1. Cd2AsI in I-42d: HSE theoretical electronic band gap 1.49 eV
2. rhombohedral K$_3$SbSeS$_3$ in R3c: r²SCAN r2SCAN high-frequency relative permittivity 3.87
3. sillenite Bi$_{12}$TiO$_{20}$, gap: HSE06, wavelength: 589, thickness: 500: r²SCAN with spin-orbit coupling, by independent particles and with the shift to HSE06's gap, where absorption reaches 1 per μm (remark: by direct transitions alone, 0.28 eV above the indirect gap) absorption onset (α = 1 μm⁻¹) with SOC 3.52 eV
4. LiTaO2 in P63/mmc, temperature: 300, grain: 20: HSE HSE06 κ$_{ph}$(300 K) along the crystallographic c axis from the Peierls–Boltzmann equation 5.94 W m-1 K-1
5. monoclinic Te$_4$S in C2: r²SCAN+rVV10 cell volume per atom 31.9 Å³ per atom
6. triclinic LiBe$_5$NOF$_{12}$ in P1: r²SCAN+rVV10 modulus of rigidity (G) 15 GPa, modulus of elasticity 37 GPa
7. rhombohedral Na$_9$RhSi$_6$O$_{18}$ in R3: HSE theoretical electronic band gap 2.49 eV
8. wurtzite MgS in P63mc: HSEsol cell volume per atom 22.3 Å³ per atom; vs experiment: MgS (Fm-3m): volume 17.61 Å³/atom (diffraction)
9. hexagonal Y$_3$Re$_5$In in P6$_3$/mmc: r²SCAN enthalpy of formation -0.20 eV/atom
10. tetragonal TiNb$_4$W$_2$Zn in P4mm: r²SCAN cell volume per atom 16.8 Å³ per atom
11. LaYTi2O5S2 in I4mm: r²SCAN static k value 61.2
12. tetragonal CsReO$_4$ in I4$_1$/a: r²SCANh, of the electrons alone, at long wavelengths refractive index anisotropy (Δn) 0.008, n 1.582
13. Te4I in R-3m, (10-11) surface: r²SCAN+rVV10 (remark: perhaps lowered by a distortion) surface energy σ 0.23 J/m2
14. Pt4SeS3 in P-4m2: r²SCAN density 10.24 g/cm^3, energy relative to competing phases 14 meV per atom, cohesive energy (E$_{coh}$) 4.76 eV/atom
15. rhombohedral MgIn$_3$AsSe$_4$ in R3m: r²SCAN+rVV10 enthalpy of formation -0.75 eV/atom
16. wurtzite BeTe, temperature: 900, bands: hse06, carriers: electrons, doping: 19: strained cells' stresses (r²SCAN) P-wave modulus M as provided to AMSET 116 GPa
17. cubic KTlTa$_2$O$_6$ in Fm$\bar{3}$m: r²SCAN modulus of rigidity (G) 125 GPa, modulus of elasticity 313 GPa
18. tetragonal Be$_2$SiS$_4$ in I$\bar{4}$2m: HSE cell volume per atom 17.0 Å³ per atom
19. MgNi3Rh3P4 in P-6m2: r²SCAN, harmonic phonon cutoff frequency from r2SCAN 430 cm^-1, ω$_{min}$ at cell-doubling q-points (r2SCAN, negative if imaginary) 58 cm^-1, r2SCAN first phonon gap ω$_{top}$/ω$_{bottom}$ (no gap = 1) 1, harmonic ρc_v(298 K) from r2SCAN 2.9 MJ/(m³·K)
20. monoclinic KMg$_2$BiSe(010) surface in P2$_1$/c: r²SCAN+rVV10 surface energy σ 0.48 J/m2
21. orthorhombic CuAl$_2$ in Immm: r²SCAN cell volume per atom 14.2 Å³ per atom; vs experiment: CuAl2 (I4/mcm): volume 14.96 Å³/atom (diffraction)
22. rhombohedral FeAu$_2$RhO$_4$ in R$\bar{3}$m: r²SCAN+U density 10.15 g/cm^3, energy relative to competing phases 40 meV per atom
23. Cu2ZnBSe3Cl in Pmn21, (210) surface: r²SCAN surface energy σ 0.28 J/m2
24. cubic Sr$_2$Y$_6$SbSe$_7$(100) surface in Fm$\bar{3}$m: GGA-PBEsol surface energy σ 0.54 J/m2